Computed values

| Crystal | Symmetry | System | Theory | Remark | Result | experiment |
|---|---|---|---|---|---|---|
| Mg2Sn2GeO8 | C2/m | (100) surface, 5.0 Å film | GGA-PBEsol | - | calculated bandgap energy 2.87 eV | - |
| ordered Cs0.4Na0.2Li0.4Br | C2/m | - | PET-OMat-S+D3(BJ) (machine-learned potential) | doubtful: the cell and its end members may not have kept one structure | ΔE_mix vs. C2/m Cs2Li3Br5 and C2/m Cs2Na3Br5 -19.09 meV per atom | - |
| ScSCl | Pmmn | - | DD-RSH-CAM | - | calculated widest band gap in the vicinity of the Fermi level 3.704 eV; calculated gap between the highest occupied and lowest unoccupied levels 3.704 eV | - |
| Ga4AlP2As3 | P1 | neutral Ga vacancy (site 3 of 4), 30-atom cell | mBEEF | doubtful: the moment doesn't fit the electron count, so bands are partly filled on this k-mesh | net magnetic moment of the simulation cell (spin only) 1.333 Bohr magnetons; maximum local spin moment 0.242 Bohr magnetons | - |
| PtTi2SiGe | Pmc2_1 | - | rev-vdW-DF2 | doubtful: it includes the strain energy of another functional's geometry | ΔE_mix vs. P4/mbm Ti2PtSi2 and P4/mbm Ti2PtGe2 0.858 meV per atom | - |
| Sn3GeO8 | Cm | neutral O vacancy (site 5 of 8), 36-atom cell, from the pure elements | GGA-PBEsol | - | E_form 3.64 eV | - |
| Ti4SiC2S | P-6m2 | - | r2SCAN meta-GGA | - | atomic volume 12.7 A^3/atom | - |
| ZnRbP(11-20) | P6_3/mmc | 10.1 Å slab | HISS | - | E_vac − E_VBM 4.10 eV | - |
| CoRu2(0001) | P-3m1 | 18.9 Å slab | HISS | - | density of electronic states g(E) within roughly 0.2 eV on either side of the Fermi level 0.427 states/eV per atom; spin polarisation of the electronic states near the Fermi level -13.58 %; maximum local spin moment 2.181 Bohr magnetons | - |
| alpha-CuI2O6 | - | chromium dopant on a copper site, 1/4 substitution | HISS | - | calculated gap between the highest occupied and lowest unoccupied levels 0.944 eV; net magnetic moment of the simulation cell (spin only) 5 Bohr magnetons; maximum local spin moment 2.615 Bohr magnetons | - |
| Pt2AuAg8 | C2/m | - | optB88-vdW | - | density of electronic states g(E) within roughly 0.4 eV on either side of the Fermi level 0.330 states/eV per atom | - |
| CaScHf2N4 | Imma | (110) surface, 6.9 Å film | GGA-PBEsol | - | specific surface energy 1.37 J/m² | - |
| Zn2CdSe3 | P3m1 | - | GGA-PBEsol | - | lattice parameter a 4.082 angstrom; lattice constant c 10.09 angstrom | - |
| Pd2WNbSi2 | P2_1/m | - | SevenNet-0 (machine-learned potential) | - | atomic volume 15.0 A^3/atom | - |
| AlAg | C2/m | neutral aluminum-on-silver antisite (next to 8 Ag and 4 Al), in the silver-rich limit, using a cell of 24 atoms | GGA-PBEsol | - | E_form 0.50 eV | - |
| SnAlS2 | R-3m | neutral sulfur vacancy defect, 28-atom supercell, elemental reference states | DFT-LDA | doubtful: it includes the strain energy of another functional's geometry | E_form 1.59 eV | - |
| hafnium germanate (HfGeO4) | P-42_1m | (1 0 0) face, 4.6 Å slab | TASK | - | calculated lowest direct bandgap 4.688 eV | - |
| Cs2AsP2 | C2/m | - | vdW-DF3-opt1 | - | electron effective mass m* 0.54 m_0 | - |
| L10 FePt | P4/mmm | - | GGA-PBEsol | - | net magnetic moment of the simulation cell (spin only) 52.07 Bohr magnetons; maximum local spin moment 2.925 Bohr magnetons | ordered moment = 2.8 μB (for Fe, by neutron diffraction, on a bulk sample) |
| B4AlSb2PAs2 | Imm2 | - | SCAN | - | electron effective mass m* 0.29 m_0 | - |
| TiHf2Mg3N6 | - | slab cut parallel to the (100) plane, thickness ≈ 13 Å, indices referred to the ordered cell | HSE06 hybrid DFT | - | calculated bandgap energy 2.00 eV | - |
| GaNiTi4N2 | P-6m2 | germanium dopant on a gallium site, 1/4 substitution | r2SCAN meta-GGA | - | substitution energy E_sub -0.11 eV | - |
| CuPd6Ba2P(10-10) | R-3m | 7.8 Å slab | HISS | - | calculated bandgap energy 0.00 eV | - |
| silver copper sulfide (AgCuS) | Cmcm | phosphorus dopant on a sulfur site, 1/8 substitution | PET-MAD-S 1.6 (machine-learned potential) | - | substitution energy E_sub 0.88 eV | - |
| GaPt2YSi(1 0 0) | P4/nmm | 8.3 Å slab | BEEF-vdW | - | density of electronic states g(E) within roughly 0.2 eV on either side of the Fermi level 0.493 states/eV per atom | - |
| MgBiS2Br | C2/m | - | vdW-DF-C09 | doubtful: it includes the strain energy of another functional's geometry | formation energy per atom -1.21 eV/atom | - |
| InPt2Ba | P6_3/mmc | - | MACE-MPA-0 (machine-learned potential) | - | atomic volume 26.3 A^3/atom | - |
| SnMg3Se4(1 0 0) | I-42m | 9.2 Å slab | PET-MAD-S 1.6 (machine-learned potential) | - | specific surface energy 0.79 J/m² | - |
| GaAu2Zr(1 1 0) | Fm-3m | 7.0 Å slab | HSE06 hybrid DFT | doubtful: it includes the strain energy of another functional's geometry | specific surface energy 1.26 J/m² | - |
| Cd2Th(10-11) | P6/mmm | 13.3 Å slab | r2SCAN meta-GGA | - | work function 3.60 eV | - |
| ZnNiHf2N(1 0 0) | P4/nmm | 6.8 Å slab | r2SCAN meta-GGA | - | specific surface energy 1.87 J/m² | - |
| Ga2PdSr(11-20) | R-3m | 8.6 Å slab | DFT-LDA | doubtful: it includes the strain energy of another functional's geometry | specific surface energy 1.12 J/m² | - |